Computed values

Within PBEsol, La₃Au₂Pb₄ in C2/m, no. 12 is found to have a bulk modulus B_0 of 52 GPa. Within r2SCAN, MgY3Al2 in P4/mmm is found to have a C33 of 75.84 GPa, a C44 of 65.28 GPa, a ν_H of 0.237, a polycrystalline longitudinal sound velocity of 5.263 km/s, a polycrystalline shear wave velocity of 3.090 km/s and an elastic-constant Debye temperature T_D of 350.3 K. HfMoWN₃ in Imm2, no. 44 (at 5 GPa) was studied in HSE06, where its D(E) averaged from about 0.2 eV below to about 0.2 eV above E_F equals 0.363 states/eV per atom. Within PBE0@PBE, KLaHf₂O₆ in Amm2, no. 38 (started as Amm2) is found to have a calculated E_gap of 6.12 eV. Within HSE06, KIrSe2 in R-3m (on the lattice of KIrS2) is found to have a calculated E_gap of 2.08 eV. Sb₂B₂N₃P in R3m, no. 160 was studied in rev-vdW-DF2, where its average volume per atom equals 12.3 Å³/atom. OsGaO₄ in P2₁/c, no. 14 (+0.5% biaxial strain in the (100) plane) was studied in r2SCAN, where its longest center-to-vertex distance in the Os coordination polyhedron equals 1.990 Å and its perpendicular strain ε_⊥ along the (100) normal equals -0.384 %. Ag₂O in Fd-3m, no. 227 was studied in r2SCAN, where its average volume per atom equals 35.3 Å³/atom. In experiments on Ag2O (Pn-3m), the volume is 17.98 Å³/atom (diffraction).